Calculated properties

formula  space group  theory  remark  result  measured
BiSbTe3  R3m, #160  r²SCAN+rVV10  -  E_form -0.20 eV/atom  -
Fe2PdNiB2  Fmm2  revPBE  -  magnetization M 0.74 μB/atom  -
BaPbPI  Pmm2  GGA-PBEsol  doubtful: the gap is so narrow that the bands may be crossed or inverted  calculated minimum direct band gap 0.713 eV  -
LiAsSe2  C2/m  GW (G₀W₀@PBE)  -  calculated energy band gap 0.68 eV  LiAsSe2 (Cc): band gap = 1.11 eV (powder)